Calculated properties

Q: What does GGA-PBEsol give for AlB2-type ZrB₂?
A: The atomic volume is 10.1 Å³ per atom.
Measurements on it find a volume of 10.18 Å³/atom (diffraction).

Q: What does GGA-PBEsol give for Y2Sc5N7 (space group R-3m)?
A: The atomic volume is 12.1 Å³ per atom.

Task: estimate the GGA-PBE result for Sc₂CaSnO₆ (space group R3).
Answer: atomic volume 12.8 Å³ per atom

Task: estimate the GGA-PBEsol result for MgIr₂O₄ (space group Fd3̄m).
Answer: atomic volume 11.6 Å³ per atom